Compound	Space group	System	measured	Theory	Remark	Result
Ca1 Hf1 O5 Si1	C2/c	-	-	MS2	-	mean electron effective mass 0.56 m_e
In4 Ir1 Pt3 Sr2	P-4m2	on the lattice of Sr2IrPt3Al4	-	PET-OMAD-S (machine-learned potential)	-	shear modulus (Hill average) 16.77 GPa; Young's modulus (Hill average) 48.82 GPa; elastic constant C11 200.1 GPa; elastic constant C12 170.7 GPa; elastic constant C13 212.5 GPa; elastic constant C33 267.1 GPa
La2Ir3NiP4	P-4m2	-	-	PBEsol	-	volume 16 Å³/atom
Na2 Sb2 Th1	P-3m1	-	-	HSEsol	-	lowest optical phonon at the zone centre (negative if imaginary) 89.03 cm⁻¹
Cl6 Mn1 Ni1	P-31m	-	-	HSE06	doubtful: it includes the strain energy of another functional's geometry	formation energy -1.0 eV/atom
C6H2B2Cl2S4	P-1	-	-	r2SCAN+D4	-	theoretical smallest direct gap 3.409 eV
KGdRu2O6	P4/mmm	on the lattice of KLaRu2O6	-	LAK	doubtful	largest spin moment on one atom 6.715 μB
Pu1 Se2	P4/nmm	+1.5% biaxial strain in the (001) plane, other dimensions held	-	PBEsol	-	theoretical band gap 0.0 eV
Br2 H1 K1	I4/mcm	-	-	GW (G0W0 from r2SCAN)	-	theoretical band gap 6.9 eV
Mg3CrO6	R3	on the lattice of Mg3MoO6	-	B1WC	-	theoretical band gap 2.2 eV
Ag1 Au1 Ba4 O6	Cmcm	at 10 GPa	Ag1 Au1 Ba4 O6 (Cmcm) at ambient pressure: volume = 18.22 Å³/atom (diffraction)	PBEsol	-	volume 16 Å³/atom
Ca1 Cl6 Cr1	R-3	-	-	r2SCAN+rVV10	-	density of states within about 0.2 eV of the Fermi level 0.521 states/eV per atom; spin polarisation near the Fermi level 98.74 %; largest spin moment on one atom 2.414 μB
F6 Ir1 K1	R-3m	-	-	r²SCAN	doubtful: two programs disagree under PBEsol	reflectance at 589 nm 9.158 %; refractive index at 589 nm 1.868; refractive index at 193 nm 2.074; extinction coefficient at 193 nm 0.084
Co4 Pd1 Pt3	P4mm	-	-	PBEsol+SOC	-	net magnetic moment 1.1 μB/atom
Fe1 Ga1 I6	Cm	at 2 GPa	-	MACE-MPA-0+D3(BJ) (machine-learned potential)	-	volume 35 Å³/atom
Li1 Mg1 Rb1 Te2	I-4m2	-	-	PBEsol	-	shear modulus (Hill average) 10.57 GPa; Young's modulus (Hill average) 26.88 GPa; elastic constant C11 44.87 GPa; elastic constant C12 7.45 GPa; elastic constant C13 10.44 GPa
Nb1 O4 Si1	I-4m2	-	-	r²SCAN	-	formation energy -2.6 eV/atom
As5 Bi3 Te6	Pm	-1% biaxial strain in the (001) plane	-	r²SCAN	-	longest distance from Bi to its first shell of neighbours 3.226 Å; strain normal to the (001) plane 1.581 %
LaB4C4	P-6m2	-	-	SCAN	-	density of states within about 0.2 eV of the Fermi level 0.407 states/eV per atom
Pd2Pb3	P63/mmc	-	-	HSE06	-	bulk modulus 76 GPa
BaSn6	Cmcm	-	-	LDA	-	density of states within about 0.4 eV of the Fermi level 0.337 states/eV per atom
ReMo2PtTe8	P2/m	-	-	LDA	doubtful: it includes the strain energy of another functional's geometry	formation energy 0.0 eV/atom
Ba1 Lu2 O5 Pd1	P4/mbm	on the lattice of BaLa2PdO5	-	PBEsol	-	theoretical band gap 1.7 eV
FeRh4Si2	R-3m	-	-	TPSS	-	formation energy -0.6 eV/atom
Co5 Cu2 Ru1	Immm	-	-	OFR2	-	theoretical band gap 0.0 eV
orthorhombic WP2	-	-	-	r²SCAN	-	density of states within about 0.2 eV of the Fermi level 0.167 states/eV per atom
Mg2CdZnS4	P3m1	P3m1 order with 30% unlike pairs	-	HSE06	-	theoretical band gap 3.0 eV
Mo1 S8 Ti2 Zr1	P2/m	-2.25% uniaxial strain along [100]	-	LDA	-	net magnetic moment 0.0 μB/atom
Kr	Fm-3m	-	Kr (solid, Fm-3m): band gap = 11.6 eV (single crystal)	mBEEF	-	theoretical band gap 7.9 eV
Ag12 Fe1 In3	P4/mmm	-	-	MACE-MPA-0 (machine-learned potential)	-	volume 18 Å³/atom
BaLaZnNbO6	P1	-3% uniaxial strain along [001]	-	PBEsol	-	longest distance from Ba to its first shell of neighbours 3.173 Å; mean transverse strain 1.122 %
Co2 Ir1 Sc1	P4/mmm	-	-	MACE-MPA-0 (machine-learned potential)	-	elastic constant C44 86.86 GPa; Poisson's ratio (Hill average) 0.349; longitudinal speed of sound in a polycrystal 4.587 km/s; transverse speed of sound in a polycrystal 2.212 km/s; elastic Debye temperature 308.7 K